Simulation summary

We ran DFT-PBEsol on HfO2 [Pca21] (-2% biaxial strain in the (001) plane) and found that its mean electron effective mass is 2.01 electron masses. We ran DFT-PBE on a sheet of VSe2 (on the lattice of NbSe2) and found that its net magnetic moment is 0.33 μB per atom. When beta-Si3N4 [P63/m] (+1.5% uniaxial strain along [0001], other dimensions held) is calculated with GFN1-xTB (tight binding), the hole mass (harmonic mean over directions) is 1.686 m_e, the energy relative to the unstrained cell is 2.933 meV/atom and the uniaxial stress, positive in tension is 5.457 GPa. When monoclinic CuNi4Co3 [P2/m] is calculated with DFT-PBE, the net magnetic moment is 0.97 μB per atom. We ran PET-OMat-S (machine-learned potential) on perovskite barium stannate (remark: without LO-TO splitting) and found that its highest zone-center phonon frequency is 567 cm⁻¹. Experiment gives BaSnO3 (Pm-3m) a highest zone-centre phonon of 723 cm⁻¹ (cubic perovskite, single crystal, LO3 mode, flux-grown, far-IR spectroscopy). When In6AsSb5 [P3m1] (+2% biaxial strain in the (0001) plane) is calculated with DFT-r2SCAN, the energy relative to the unstrained cell is 7.472 meV/atom and the mean in-plane stress, positive in tension is 1.709 GPa. When cubic SnPdAu2 [Fm-3m] (on the lattice of Au2NiSn) is calculated with rSCAN, the density of states within about 0.2 eV of the Fermi level is 0.361 states/eV per atom and the mean Fermi velocity is 9.604 10⁵ m/s. We ran revPBE on orthorhombic magnesium silicon nitride [Pna21] and found that its formation energy is -1.04 eV per atom. We ran DFT-r2SCAN on hexagonal Pd6Ge2Si [P-6] (+1% biaxial strain in the (0001) plane) and found that its lattice constant a is 6.670 Å, its lattice constant c is 3.478 Å, its density is 10.06 g/cm³, its mean distance to the nearest neighbour is 2.486 Å, its shortest distance from Pd to its first shell of neighbours is 2.431 Å and its longest distance from Pd to its first shell of neighbours is 2.989 Å. When Heusler AuCuZn2 [Fm-3m] is calculated with PBE+D3, the lowest optical phonon at the zone centre (negative if imaginary) is 105.0 cm⁻¹. We ran SevenNet-0 (machine-learned potential) on monoclinic VZrSi4 [P2/c] and found that its formation energy is -0.48 eV per atom. We ran DFT-PBEsol on tetragonal CoTi [P4/nmm] and found that its volume is 13.0 Å³ per atom. We ran DFT-PBEsol on cubic RbCdF3 [Pm-3m] and found that its volume is 17.5 Å³ per atom. When cubic AlN (aluminum nitride) [F-43m] (at 3 GPa) is calculated with GW (G0W0 from LDA), the calculated band gap is 4.90 eV. As measured, AlN (zinc blende, F-43m) at ambient pressure has a band gap of 5.34 eV (indirect). We ran DFT-r2SCAN on lautite (CuAsS) (+0.5% biaxial strain in the (010) plane) and found that its energy relative to the unstrained cell is 0.375 meV/atom, its mean in-plane stress, positive in tension is 0.760 GPa and its density of states within about 0.4 eV of the Fermi level is 0.067 states/eV per atom. We ran HSE06@PBE on trigonal Mg2BaP2 [P-3m1] (-1.2% biaxial strain in the (10-10) plane) and found that its calculated band gap is 1.75 eV. When L12 FeNi3 [Pm-3m] (-4.5% biaxial strain in the (001) plane, other dimensions held) is calculated with DFT-r2SCAN, the net magnetic moment is 1.28 μB per atom. Measurements on unstrained Fe0.25Ni0.75 (Pm-3m) find a saturation moment per atom of 1.22 μB (single crystal, 300 K, atomically ordered, volume magnetization). When cubic FeAl (iron monoaluminide) [Pm-3m] is calculated with DFT (LDA), the density of states within about 0.2 eV of the Fermi level is 1.014 states/eV per atom, the mean Fermi velocity is 3.341 10⁵ m/s, the spin polarisation near the Fermi level is -72.86 % and the largest spin moment on one atom is 0.745 μB. Measurements on it find an ordered moment of 0 μB (for Fe). When orthorhombic NbTi2Ge6 [C222] is calculated with DFT-r2SCAN, the volume is 15.9 Å³ per atom. When a nanosheet of SnSeTe is calculated with DFT-PBE, the density of states within about 0.2 eV of the Fermi level is 0.395 states/eV per atom. We ran DFT-PBE on Ge7C [P3m1] (remark: doubtful) and found that its density of states within about 0.2 eV of the Fermi level is 0.081 states/eV per atom. We ran PBE+D3(BJ) on monoclinic ordered InSbSe0.5Te2.5 [Cm] and found that its formation energy is -0.22 eV per atom. When Cd2SeTe [P3m1] is calculated with DFT (LDA), the lattice constant a is 4.376 Å, the lattice constant c is 7.169 Å, the density is 6.026 g/cm³ and the mean distance to the nearest neighbour is 2.642 Å. When monoclinic ordered AlP0.25As0.25Sb0.5 [Cm] is calculated with HSE06@PBE, the calculated smallest direct gap is 1.657 eV. We ran rSCAN on NbTa2MoC4 [Cmm2] and found that its density of states within about 0.2 eV of the Fermi level is 0.674 states/eV per atom. We ran SevenNet-l3i5 (machine-learned potential) on tetragonal Nb3SrBa2O9 [P4/mmm] and found that its formation energy is -2.76 eV per atom. We ran PET-OMat-S (machine-learned potential) on trigonal Sc2YLaO6 [P-3m1] (+2.25% biaxial strain in the (0001) plane, other dimensions held) and found that its energy relative to the unstrained cell is 14.40 meV/atom and its mean in-plane stress, positive in tension is 6.691 GPa. When tetragonal Al3AuLa [I4mm] (at 1.5 GPa) is calculated with MACE-MPA-0 (machine-learned potential), the lowest optical phonon at the zone centre (negative if imaginary) is 72.00 cm⁻¹. We ran rVV10 on orthorhombic GaSBr [Pmmn] (on the lattice of CrSBr) and found that its mean distance to the nearest neighbour is 2.471 Å and its mean distance from the Ga site to its 6 nearest neighbours is 2.494 Å. When monoclinic ordered CdSe0.375Te0.625 [Pm] (-2.4% uniaxial strain along [010]) is calculated with HSE03, the calculated smallest direct gap is 0.847 eV. When rhombohedral IrCo [R-3m] is calculated with DFT (LDA) (remark: not the ground state), the density of states within about 0.2 eV of the Fermi level is 1.382 states/eV per atom, the mean Fermi velocity is 4.071 10⁵ m/s, the spin polarisation near the Fermi level is -6.46 % and the largest spin moment on one atom is 1.348 μB. We ran PW91 on GaB2As3 [Imm2] (+1% biaxial strain in the (001) plane) and found that its mean electron effective mass is 0.28 electron masses.